CaIn2Si2 [P4mm], Pb substituting for In (site 1 of 2), 25% Pb by DFT-PBEsol => unit-cell edge length c 7.034 Å, average of the 10 shortest interatomic distances from the doping site 3.186 Å, change in cell volume per atom 3.313 %
Si3C2Ge [I-4m2], P substituting for C, 1 in 10 by DFT-PBEsol => unit-cell edge length c 14.81 Å, average of the 4 shortest interatomic distances from the doping site 2.273 Å, change in cell volume per atom 4.073 %
BaCu₂O₂ [I4₁/amd, #141] by DFT-r2SCAN (remark: doubtful) => unit-cell edge length c 10.06 Å; vs experiment: a = 5.722, c = 10.064 Å (diffraction)
PbZnO2 [P4mm] by r2SCAN+rVV10 (remark: doubtful) => unit-cell edge length c 4.118 Å
LuO₆ScY₂ [R3, #146] by DFT-PBE (remark: doubtful) => unit-cell edge length c 14.78 Å, average nearest-neighbor distance around Lu (CN = 6) 2.228 Å
O1-NiO₂ by PBE+D3(BJ) (remark: doubtful) => unit-cell edge length c 4.391 Å
InSb [I-4m2, #119], lead-for-indium substitution (PbIn), doped with 25% lead and biaxially strained by +1.5% in the (001) plane by DFT-PBEsol (remark: doubtful) => unit-cell edge length c 6.678 Å
Bi₂O₆PbSn [R3, #146] by DFT (LDA) (remark: doubtful) => unit-cell edge length c 14.66 Å
Ge₄SiSn [P3m1, #156], indium-for-germanium substitution (InGe) (site 7 of 8), substitution level 1/24 by DFT-PBE (remark: doubtful) => unit-cell edge length c 20.37 Å, change in cell volume per atom 1.375 %
ScInN2 [P3m1], O substituting for N (next to 3 In and 1 Sc), under +3.6% of biaxial strain in the (0001) plane, 1 in 18 by DFT-PBE (remark: doubtful) => unit-cell edge length c 5.255 Å
ice VIII (H₂O) [I4₁/amd, #141], nitrogen-for-oxygen substitution (NO), 25% N-doped by PBE+D3(BJ) => unit-cell edge length c 7.128 Å, average of the 2 shortest interatomic distances from the doping site 1.040 Å
tetragonal Ba₂Cu₃O₆Y [P4/mmm, #123], carbon-for-oxygen substitution (CO) (6-fold site), 8.33% C-doped by DFT-r2SCAN => unit-cell edge length c 11.72 Å, average of the 2 shortest interatomic distances from the doping site 1.585 Å, change in cell volume per atom 2.184 %
1T-Se₂Sn by PBE+D3(BJ) (remark: doubtful) => unit-cell edge length c 5.963 Å; vs experiment: c = 6.14 Å (powder, X-ray diffraction)
LiPd4AgAl2 [R-3m], Cd substituting for Al, 25% Cd by DFT-PBEsol (remark: doubtful) => unit-cell edge length c 21.36 Å
GeO₃Ti [R-3, #148] by r2SCAN+rVV10 (remark: doubtful) => unit-cell edge length c 19.39 Å, mean distance to the closest neighbouring atom 1.907 Å
Cd2Hg5Te7 [R3m], In substituting for Hg (site 3 of 5), 6.67% In by DFT-PBEsol (remark: doubtful) => unit-cell edge length c 78.79 Å
HgS [P3₂21, #154], iodine-for-sulfur substitution (IS), substitution level 1/12 by DFT-PBE => unit-cell edge length c 9.952 Å, average of the 2 shortest interatomic distances from the doping site 2.882 Å, change in cell volume per atom 2.856 %
KPt2Se3 [R-3m] by DFT-PBEsol (remark: doubtful) => unit-cell edge length c 18.97 Å
As₂Cu₄Sr [R-3m, #166], silicon-for-arsenic substitution (SiAs), 12.5% Si-doped by DFT-r2SCAN (remark: doubtful: two programs disagree under PBEsol) => unit-cell edge length c 23.70 Å
Pb2SnGeCl8 [Pm] by DFT-PBE (remark: doubtful) => unit-cell edge length c 10.66 Å
C₂SiW [P6₃mc, #186], gallium-for-silicon substitution (GaSi), 25% Ga-doped by DFT-PBE (remark: doubtful) => unit-cell edge length c 11.26 Å, average of the 4 shortest interatomic distances from the doping site 2.023 Å, change in cell volume per atom 2.800 %
AsCd₂Cl [P3m1, #156], copper-for-cadmium substitution (CuCd) (3-fold site), ε_biaxial = -1.2%, strain plane (0001) in the ordered-cell basis, Cu doping level 25% by DFT-PBE (remark: doubtful) => unit-cell edge length c 7.149 Å, change in cell volume per atom -0.295 %
CuO₂Sn [P4mm, #99] by PBE+D3(BJ) (remark: doubtful) => unit-cell edge length c 4.060 Å, mean interlayer spacing ⟨d⟩ 4.060 Å
AsIn₂P [R3m, #160], lead-for-indium substitution (PbIn) (next to 1 As and 3 P), substitution level 1/14 by DFT-PBE (remark: doubtful) => unit-cell edge length c 21.15 Å, change in cell volume per atom 1.537 %